Computed values

Formula & Space group & Method & Remark & Result & experiment \\
\hline
half-Heusler NbIrGe & F-43m & r²SCAN+rVV10 & - & volume 18 Å³/atom & NbIrGe (Pnma): volume 15.52 Å³/atom (diffraction) \\
orthorhombic MgBe$_{3}$Te$_{4}$ & Pmn2$_{1}$ & r²SCAN+rVV10 & - & volume 25 Å³/atom & - \\
triclinic Na$_{2}$MgGa$_{3}$F$_{12}$ & P-1 & r2SCAN meta-GGA & - & net magnetic moment 0.0 μB/atom & - \\
MgCd2Sb2 & P42/nmc & r2SCAN meta-GGA & - & volume 30 Å³/atom & - \\
tetragonal HfGeTe & P4/nmm & r²SCAN+rVV10 & - & depth of a free layer's highest filled level below the vacuum's 4.72 eV; step in the vacuum level across a free layer 0.00 eV; calculated excess of a free layer's band gap over the crystal's 0.00 eV; net moment of a free layer 0 μB per nm²; exfoliation energy 27.2 meV/Å² & - \\
triclinic WO$_{3}$ & P-1 & r²SCAN+U & without LO-TO splitting & highest zone-center phonon frequency 1074 cm-1 & - \\
hexagonal BP & P6$_{3}$mc & HSE06 hybrid DFT & - & calculated band gap 2.0 eV & BP (F-43m): band gap 2.0 eV (300 K) \\
(0001)-oriented rhombohedral Cs$_{2}$NaPd$_{3}$IrTe$_{6}$ surface & R-3m & r²SCAN+rVV10 & - & surface energy 0.3 J/m2 & - \\